DFT results

Formula & Space group & Case & Theory & Remark & Result & observed \\
\hline
Ca$_6$Cu$_2$N$_4$SO & I4/mmm, no. 139 & - & LDA & - & density of states within about 0.4 eV of the Fermi level 0.458 states/eV per atom & - \\
SrMg$_2$In$_9$ & P4/mmm, no. 123 & Sr$_\text{Mg}^{0}$, 24-atom cell & PBEsol & - & density of states within about 0.4 eV of the Fermi level 0.452 states/eV per atom & - \\
Ni2CuSn & P4/mmm & - & r²SCAN-L & - & density of states within about 0.4 eV of the Fermi level 0.511 states/eV per atom & - \\
Ti4Cu3O12 & Im-3 & neutral O interstitial, 38-atom cell & r²SCAN & - & density of states within about 0.4 eV of the Fermi level 0.302 states/eV per atom & - \\
ScRuNiZn & F-43m & Nb substituting for Sc, 1 in 8 & mBEEF & - & density of states within about 0.4 eV of the Fermi level 0.539 states/eV per atom & - \\
BaRhCu2 & R3m & neutral Rh-on-Cu antisite (site 2 of 2), 32-atom cell & HSE12 & doubtful: the average over energy may be far from the value at the Fermi level itself, and can even change the other way & density of states within about 0.4 eV of the Fermi level 0.339 states/eV per atom & - \\
ZnW$_8$N$_9$ & Cc, no. 9 & middle pair & r²SCAN+SOC & doubtful: the average over energy may be far from the value at the Fermi level itself, and can even change the other way & density of states within about 0.4 eV of the Fermi level 0.385 states/eV per atom & - \\
Pt$_5$Se$_8$Te$_2$ & P$\bar{3}$m1, no. 164 & V$_\text{Pt}^{0}$ (site 2 of 3), 45-atom cell & HSE06+D3(BJ) & - & density of states within about 0.4 eV of the Fermi level 0.176 states/eV per atom & - \\
CaNiO3 & R-3c & - & PBEsol & - & density of states within about 0.4 eV of the Fermi level 0.724 states/eV per atom & - \\
Ta$_{12}$V & R$\bar{3}$m, no. 166 & - & SCAN+rVV10 & - & density of states within about 0.4 eV of the Fermi level 0.872 states/eV per atom & - \\
Hf$_2$VC$_3$ & I4/mmm, no. 139 & - & PBEsol & - & density of states within about 0.4 eV of the Fermi level 0.402 states/eV per atom & - \\
HfTi$_7$Zn$_4$N$_4$ & Aem2, no. 39 & far pair & r²SCAN & - & density of states within about 0.4 eV of the Fermi level 0.471 states/eV per atom; interaction energy of the pair (negative for attraction) 0.000 eV & - \\
Ag$_2$Te$_2$S & P$\bar{1}$, no. 2 & Se$_\text{Te}$ (next to 3 Ag and 1 Te), 1 in 12 & LDA & - & density of states within about 0.4 eV of the Fermi level 0.393 states/eV per atom & - \\
La$_2$Sc$_3$ & R$\bar{3}$m, no. 166 & Zr$_\text{Sc}$ (next to 3 La and 9 Sc), 1 in 21 & r²SCAN & - & density of states within about 0.4 eV of the Fermi level 1.296 states/eV per atom & - \\
FePt$_5$ & C2/m, no. 12 & Co$_\text{Pt}$ (site 2 of 3), 1 in 40 & r²SCAN & - & density of states within about 0.4 eV of the Fermi level 0.856 states/eV per atom; largest spin moment on one atom 3.516 μB & - \\
Hf$_4$CN & I4$_1$md, no. 109 & P$_\text{N}$, 1 in 6 & rev-vdW-DF2 & - & density of states within about 0.4 eV of the Fermi level 0.448 states/eV per atom & - \\
Ta$_4$Nb$_2$C$_3$ & P31m, no. 157 & Ta$_\text{i}^{0}$, 27-atom cell & PBEsol & - & density of states within about 0.4 eV of the Fermi level 0.362 states/eV per atom & - \\
AuSn2Sb & R-3m & neutral Sb-on-Au antisite, 28-atom cell & r²SCAN & - & density of states within about 0.4 eV of the Fermi level 0.423 states/eV per atom & - \\
Sc$_2$CS & P6$_3$/mmc, no. 194 & Sb$_\text{S}$, 1 in 8 & PBEsol & - & density of states within about 0.4 eV of the Fermi level 0.156 states/eV per atom & - \\
Ca$_2$ScPt$_7$P$_3$ & I$\bar{4}$m2, no. 119 & - & PBEsol & - & density of states within about 0.4 eV of the Fermi level 0.320 states/eV per atom & - \\
CoNi$_2$Al$_3$ & P4/mmm, no. 123 & Co$_\text{Al}^{0}$ (site 2 of 3), 48-atom cell & PBEsol & - & density of states within about 0.4 eV of the Fermi level 0.561 states/eV per atom; spin polarisation near the Fermi level -6.99 %; net spin moment of the cell 4.957 μB; largest spin moment on one atom 1.514 μB & - \\
Nb$_2$W$_3$MoC$_6$ & Pmm2, no. 25 & P$_\text{C}$ (site 4 of 6), 16.7% P & PBEsol & - & density of states within about 0.4 eV of the Fermi level 0.354 states/eV per atom & - \\
Sn$_3$Sb$_2$As & I4/mmm, no. 139 & V$_\text{Sn}^{0}$ (next to 1 As and 5 Sb), 30-atom cell & PBEsol & - & density of states within about 0.4 eV of the Fermi level 0.515 states/eV per atom & - \\
NpS & Pm$\bar{3}$m, no. 221 & - & PBEsol & - & density of states within about 0.4 eV of the Fermi level 2.308 states/eV per atom; spin polarisation near the Fermi level 82.93 %; largest spin moment on one atom 3.817 μB & NpS (Fm-3m): ordered moment 0.7 μB (for Np) \\
TaSi$_2$ & P3$_2$12, no. 153 & Ir$_\text{Ta}$, 1 in 9 & optB86b-vdW & - & density of states within about 0.4 eV of the Fermi level 0.278 states/eV per atom & - \\
BaAu$_3$Ge & C2/m, no. 12 & Ni$_\text{Au}$ (4-fold site), 1 in 18 & PBEsol & - & density of states within about 0.4 eV of the Fermi level 0.395 states/eV per atom & - \\
SrAuF$_4$ & I4/mcm, no. 140 & Au$_\text{i}^{0}$, 24-atom cell & HSE06 & - & density of states within about 0.4 eV of the Fermi level 0.215 states/eV per atom & - \\
Ti$_2$RhSi$_2$ & P4/mbm, no. 127 & Ga$_\text{Si}$, 1 in 12 & r²SCAN & - & density of states within about 0.4 eV of the Fermi level 0.514 states/eV per atom & - \\
Al$_4$NiIrRu$_2$ & Pmm2, orthorhombic & - & HSE06 & - & density of states within about 0.4 eV of the Fermi level 0.158 states/eV per atom & - \\
W$_2$RuPt & I4/mmm, no. 139 & - & r²SCAN & - & density of states within about 0.4 eV of the Fermi level 0.458 states/eV per atom & - \\
Sn$_3$Ge$_2$Si & Pmm2, no. 25 & P$_\text{Si}$ (site 1 of 2), 1 in 4 & HSE06 & - & density of states within about 0.4 eV of the Fermi level 0.087 states/eV per atom & - \\
BaMg$_2$AgSi & I4mm, no. 107 & V$_\text{Ag}^{0}$, 25-atom cell & HSE06 & - & density of states within about 0.4 eV of the Fermi level 0.386 states/eV per atom & - \\